TaNbN (P4/nmm) by SCAN => density of states within about 0.2 eV of the Fermi energy 0.522 states/eV per atom
Th2BiN2 (I4/mmm), at 1 GPa by PBEsol => V/N 22.3 Å^3/atom [experiment: Th2BiN2 (I4/mmm) at ambient pressure: volume = 22.62 Å³/atom (diffraction)]
EuIr4P4 (P4_2/nmc) by PBE+U => largest atomic spin magnetic moment 6.670 μB
PdHg7 (Pmm2) by PBEsol => mass density 13.43 g/cc, unit-cell edge length a 2.964 angstrom, unit-cell edge length c 13.57 angstrom, average Hg-site bond length (12 nearest neighbors) 3.308 angstrom
Fe3Co2Ni (Cmmm), -2% biaxial strain in the (001) plane by PBE => longest Fe bond length in the first coordination shell 3.119 angstrom, relative change in the (001) interplanar spacing 3.377 %
Sc3InGaN5 (I4mm), +1% uniaxial strain along [001] by PBE => strain energy Es 0.796 meV atom⁻¹, longitudinal stress in uniaxial tension (+) or compression (−) 2.165 GPa
Si8C7Ge (P3m1) by LDA (remark: doubtful: it includes the strain energy of another functional's geometry) => E_form -0.09 eV per atom
AgGaTe2 (I-42d) by r²SCAN => melting temperature Tm 949.3 K [experiment: melting point = 993 K]
CdIn2GeO6 (P-6m2), at 8 GPa by PBE => V/N 12.8 Å^3/atom
hafnium orthosilicate (P2) by revTPSS (remark: doubtful: it includes the strain energy of another functional's geometry) => E_form -3.00 eV per atom [experiment: HfSiO4 (I41/amd): formation enthalpy = -2050 kJ/mol, or -3.542 eV/atom (powder, 298 K, drop solution calorimetry)]
Pb2SeTe (P4mm), +1% uniaxial strain along [001] by MACE-MPA-0 (machine-learned potential) (remark: without LO-TO splitting) => top zone-centre optical mode 101 1/cm
Pt6GeAl (P4/mmm), at 1.5 GPa by r²SCAN => calculated electronic band gap 0.00 eV